NaSrAlH6 (space group F-43m) was studied in PET-MAD-S 1.6 (machine-learned potential), where its E_form equals -0.4 eV/atom. Within r2SCAN meta-GGA, Pb₄SnSe₃Te₂ (space group R3m) is found to have an E_form of -0.5 eV/atom. Within PBEsol+D3, Hg6S5Se (space group P31m) (remark: doubtful: it includes the strain energy of another functional's geometry) is found to have an E_form of -0.2 eV/atom. Ag4HClBr2 (space group P2/m) was studied in r2SCAN meta-GGA, where its E_form equals -0.3 eV/atom. Within AM05, ordered Na₃AlAs₁.₅P₀.₅ (space group Cm) (remark: doubtful: it includes the strain energy of another functional's geometry) is found to have an E_form of -0.5 eV/atom. Within PET-OMAD-S (machine-learned potential), ordered Hf₀.₅Zr₁.₅Pd (space group P4mm) is found to have an E_form of -0.5 eV/atom. Within MACE-MPA-0 (machine-learned potential), MgInGa₄O₈ (space group F4̄3m) is found to have an E_form of -2.0 eV/atom. SrMg₄S₂O₃ (space group Cm) was studied in MACE-MPA-0 (machine-learned potential), where its E_form equals -2.1 eV/atom. BaMgAu (space group P4/nmm) was studied in r2SCAN+rVV10, where its E_form equals -0.6 eV/atom. Within RPA@r2SCAN, Ag₃HF₂ (space group P3̄m1) is found to have an E_form of -0.6 eV/atom. Sn₃Se₂Te (space group C2/c) was studied in r2SCAN meta-GGA, where its E_form equals -0.3 eV/atom. Within GGA-PBEsol, Cs₄KCuO₂Te (space group P4/mmm) is found to have an E_form of -1.1 eV/atom. Within GGA-PBEsol, BaEu₅Ca₂Mg₄ (space group I4/mmm) is found to have an E_form of 0.0 eV/atom. Within SCAN+rVV10, AuCuIn4 (space group I422) is found to have an E_form of -0.1 eV/atom. ZrNbN₂ (space group Pmma) was studied in r2SCAN+D3(BJ), where its E_form equals -1.6 eV/atom. InAlB2P4 (space group Pmm2) was studied in GAM, where its E_form equals 0.2 eV/atom. CaCu3B (space group P4mm) was studied in HSE06 hybrid DFT, where its E_form equals 0.0 eV/atom. Sn₂Se₂S (space group Pm) was studied in rVV10, where its E_form equals -0.4 eV/atom. CsNbCl₆ (space group R3̄m) was studied in GGA-PBEsol, where its E_form equals -1.6 eV/atom. V2WIn (space group P4/mmm) was studied in HSE06 hybrid DFT (remark: doubtful: a missing or small moment may come from starting with too little spin, or none), where its E_form equals 0.0 eV/atom. Within r2SCAN meta-GGA, ordered Cd₀.₅Zn₀.₅S₀.₇₅Se₀.₂₅ (space group Cmm2) is found to have an E_form of -0.9 eV/atom. Within r2SCAN meta-GGA, BaSn2Te3 (space group P-3m1) is found to have an E_form of -0.8 eV/atom. Ba6SrMg2Ca3 (space group Imm2) was studied in GGA-PBEsol, where its E_form equals 0.0 eV/atom. Within PET-OMat-S (machine-learned potential), ZrCrAu₈ (space group P4/m) is found to have an E_form of -0.2 eV/atom. B2 NiAl was studied in SCAN (remark: doubtful: it includes the strain energy of another functional's geometry), where its E_form equals -0.8 eV/atom. Measurements on it find a formation enthalpy of -120 kJ/mol (thermochemical measurement). Within MACE-MPA-0 (machine-learned potential), MgGd₃O (space group R3̄m) is found to have an E_form of -1.2 eV/atom. Within GGA-PBEsol, Sc₂NiSb (space group Amm2) is found to have an E_form of -0.7 eV/atom. Ag₂CuSiSSe₃ (space group Cm) was studied in r2SCAN+SOC (remark: doubtful: it includes the strain energy of another functional's geometry), where its E_form equals -0.3 eV/atom. Within r2SCAN+D3(BJ)-ATM, Ba₂CaF₆ (space group Immm) is found to have an E_form of -4.2 eV/atom. Within DFT-LDA, ordered ZnS₀.₄Se₀.₄Te₀.₂ (space group R3m) is found to have an E_form of -0.7 eV/atom. CdRu₂Al₃ (space group P4/mmm) was studied in OFR2, where its E_form equals -0.4 eV/atom. Within SevenNet-l3i5 (machine-learned potential), Hf₂GaC (space group R3̄m) is found to have an E_form of -0.8 eV/atom.